crystal, symmetry, system, theory, remark, result, measured
NiRuSi2, P4/mmm, at p = 1.5 GPa, DFT-PBEsol, -, lattice constant a 2.902 Å; lattice constant c 5.501 Å; density 7.738 g/cm³; mean distance to the nearest neighbour 2.448 Å; shortest distance from Si to its first shell of neighbours 2.425 Å; longest distance from Si to its first shell of neighbours 2.916 Å, -
AlGaIn2P4, R3m, at p = 1 GPa, CHGNet 0.3.0 (machine-learned potential), -, volume 23 Å³/atom, -
CuPt-type Ga2AsSb, -, uniaxial strain ε = -1.5% along [0001], DFT-PBEsol, doubtful, density of states within about 0.2 eV of the Fermi level 0.025 states/eV per atom, -
Cr3VSi4, R3, -, LAK, -, calculated band gap 0.0 eV, -
InPdK, F-43m, -, DFT-PBE, -, volume 29 Å³/atom, -
RbCsSCl6, I-4m2, -, WC, -, volume 28 Å³/atom, -
ZnCaO2, P3m1, "+2% (0001) biaxial strain, out-of-plane dimension fixed", rigid-ion Morse (force field), -, "energy relative to the unstrained cell 8.380 meV/atom; mean in-plane stress, positive in tension 5.673 GPa", -
CuPt7, Fm-3m, -, PET-OMat-S (machine-learned potential), -, shear modulus (Hill average) 54.97 GPa; Young's modulus (Hill average) 152.0 GPa; elastic constant C11 264.9 GPa; elastic constant C12 192.2 GPa; elastic constant C44 72.56 GPa; Poisson's ratio (Hill average) 0.383, -
Zn3SeTe2, I-4m2, Imm2 configuration, Stillinger-Weber (force field), -, volume 26 Å³/atom, -
hexagonal Laves phase Os2Y, -, (0001)-plane biaxial strain: -1.5%, DFT-PBEsol, -, volume 17 Å³/atom, -
SnMg2Br6, -, "2D sheet, in-plane εxx = εyy = -1.5%", DFT (LDA), -, ionization energy 6.6 eV, -
defect chalcopyrite Ga2HgSe4, -, (110)-plane biaxial strain: -3%, HSE06@PBE, -, calculated smallest direct gap 1.654 eV, "unstrained Ga2HgSe4 (thiogallate, I-4): smallest direct gap = 1.95 eV (300 K, optical)"
AlGaN2, P3m1, "+2% strain along the [1-100] axis, no transverse cell relaxation", AM05, -, mean electron effective mass 0.22 m_e, -
NbTaNa2O6, C2, -, DFT-PBE, -, formation energy -2.6 eV/atom, -
AlCo3, P-3m1, "-3% strain along the [11-20] axis, no transverse cell relaxation", DFT-PBE, -, calculated band gap 0.0 eV, -
MnCu2SiTe4, I-42m, at p = 4 GPa, revPBE, -, density of states within about 0.2 eV of the Fermi level 0.147 states/eV per atom; spin polarisation near the Fermi level -1.28 %; largest spin moment on one atom 3.942 μB, -
orthorhombic PbCsBr3, -, uniaxial strain ε = -1% along [100], HSEsol, -, calculated band gap 3.6 eV, -
WMo2Si6, C222, "-4.5% biaxial strain in the (001) plane, other dimensions held", PET-MAD-S 1.6 (machine-learned potential), -, "energy relative to the unstrained cell 88.38 meV/atom; mean in-plane stress, positive in tension -27.81 GPa", -
Ag2AuSn, Pmm2, on the lattice of Ag2CuSn, DFT-PBE, -, mean distance to the nearest neighbour 2.900 Å; mean distance from the Au site to its 12 nearest neighbours 2.936 Å, -
PbSiCSn, Pmm2, -, DFT (LDA), doubtful: it includes the strain energy of another functional's geometry, formation energy 0.4 eV/atom, -
Al2CS, R3m, (0001)-plane biaxial strain: -2.4%, PBE+D3, doubtful, hole mass (harmonic mean over directions) 0.503 m_e, -
Mo3TaC4, Pm-3m, -, DFT-PBEsol, -, lowest optical phonon at the zone centre (negative if imaginary) -67.17 cm⁻¹, -
LiNa2SbI6, P4/m, -, HSE06@PBE, -, calculated band gap 0.6 eV, -
SnS, -, 2D sheet, DFT (LDA), -, ionization energy 4.8 eV, -
BiLa4Sb3, Pm-3m, "-2.25% strain along the [001] axis, no transverse cell relaxation", DFT-PBE, -, "energy relative to the unstrained cell 6.933 meV/atom; uniaxial stress, positive in tension -2.908 GPa", -
Al2GaScO6, R3, uniaxial strain ε = +0.5% along [0001], DFT-PBEsol, -, "energy relative to the unstrained cell 0.161 meV/atom; uniaxial stress, positive in tension 1.390 GPa", -
CuAgNb2, P4mm, -, DFT (LDA), -, lowest optical phonon at the zone centre (negative if imaginary) 129.8 cm⁻¹, -
Zn5SnS6, P3m1, -, DFT-PBE, -, calculated band gap 0.3 eV, -
Co3Pt3Cu2, R3m, -, EAM (force field), -, volume 13 Å³/atom, -
YSi2TaO8, I-4m2, uniaxial strain ε = +2% along [100], DFT-PBE, -, "energy relative to the unstrained cell 4.214 meV/atom; uniaxial stress, positive in tension 6.099 GPa", -
cubic Na3SbS4, -, at p = 1 GPa, DFT-r2SCAN, -, volume 22 Å³/atom, Na3SbS4 (P-421c) at ambient pressure: volume = 23.39 Å³/atom (diffraction)
TaHfSSe3, P3m1, at the lattice parameters of HfVSSe3, PBE+D3(BJ), -, mean distance to the nearest neighbour 2.589 Å; mean distance from the Ta site to its 6 nearest neighbours 2.603 Å, -